α-ZrNI [Pmmn, no. 59]; vdW-DF3-opt2; theoretical E_g: 1.22 eV
TlCuO [I-4m2, no. 119]; DD-r2SCANH with spin-orbit coupling; theoretical E_g: 1.24 eV
DyNi2Si [Pnma, no. 62], spin-unpolarized; r²SCAN (remark: 4f levels left out); theoretical E_g: 0.00 eV
Sr2BiGaO6 [I4/m, no. 87]; r²SCAN; theoretical E_g: 1.00 eV
InGaSe3 [P-3m1]; HSE06; theoretical E_g: 0.76 eV
CuAlS2 [Cmmm, no. 65]; HSE06+D3; theoretical E_g: 2.88 eV [experiment: CuAlS2 (I-42d): band gap = 3.5 eV (optical absorption and thermoreflectance)]
AgSb3P12 [Pnma, no. 62]; HSE06; theoretical E_g: 0.72 eV
ZnBe2S3 [Imm2, no. 44]; DD-RSH-CAM with spin-orbit coupling; theoretical E_g: 4.58 eV
MgSi2B2O8 [Pnma, no. 62]; r²SCAN; theoretical E_g: 6.43 eV
spinel CuRh2S4 [Fd-3m]; r²SCAN; theoretical E_g: 0.00 eV [experiment: band gap = 0 eV (a metal, no gap)]
rock-salt CaTe; HSE06; theoretical E_g: 2.29 eV [experiment: optical gap = 4.1 eV]
CsInSiO4 [Imm2, no. 44]; HSE06; theoretical E_g: 4.45 eV
KGaI2 [Cmcm, no. 63]; HSE06; theoretical E_g: 2.59 eV
orthorhombic BaSiO3; HSE06; theoretical E_g: 6.48 eV
Li2PbZnO4 [I-4m2, no. 119]; HSE06; theoretical E_g: 2.09 eV
SmNi4Sb [Cmmm, no. 65]; r²SCAN (remark: 4f levels left out); theoretical E_g: 0.00 eV
CuScSe2 [C2/m, no. 12]; HSE06; theoretical E_g: 1.53 eV
Cs2LiScBr6 [R-3m, no. 166]; HSE06; theoretical E_g: 4.43 eV
Rh(HF2)3 [R-3, no. 148]; r2SCAN+rVV10; theoretical E_g: 2.81 eV
TmRhSi3 [P4/nmm, no. 129]; r²SCAN (remark: 4f levels left out); theoretical E_g: 0.00 eV
Y2O2S [Amm2, no. 38]; r²SCAN; theoretical E_g: 3.10 eV [experiment: Y2O2S (P-3m1): band gap = 4.8 eV]
zinc-blende MgSe [F-43m]; HSE06; theoretical E_g: 3.67 eV [experiment: band gap = 4.05 eV (zinc blende, 300 K)]
Pt3Bi2Se2 [I213, no. 199]; r²SCAN; theoretical E_g: 0.00 eV
TlCu4Ga3Cl16 [Cc, no. 9]; HSE06; theoretical E_g: 1.87 eV
CaUSi [P4/nmm, no. 129]; r²SCAN; theoretical E_g: 0.00 eV
LiIO3 [P63]; r2SCAN+rVV10; theoretical E_g: 4.14 eV [experiment: band gap = 4.0 eV (room-temperature experimental gap)]
Cu2ZnGeO4 [Pc]; HSE06; theoretical E_g: 1.16 eV
Cu2SnCl4 [I422, no. 97]; HSE06; theoretical E_g: 2.05 eV
RbCuH2 [P4/mmm, no. 123]; r²SCAN; theoretical E_g: 1.20 eV
Rb4HfO4 [P-421c]; HSE06; theoretical E_g: 4.46 eV
B8 MgTe; HSE06; theoretical E_g: 1.50 eV [experiment: MgTe (zincblende, F-43m): band gap = 3.4 eV (direct, low temperature)]
Li3N [P6/mmm, no. 191]; r²SCAN; theoretical E_g: 1.48 eV [experiment: band gap = 2.2 eV (300 K)]